Calculated properties

According to DFT (r2SCAN), LiFePO$_4$ (Pnma, No. 62) has a b lattice parameter of 5.988 Å and a unit-cell parameter c of 4.676 Å. When it is measured, a = 10.337, b = 6.011, c = 4.695 Å (olivine, Pnma setting, X-ray powder diffraction, on the paper's own axes).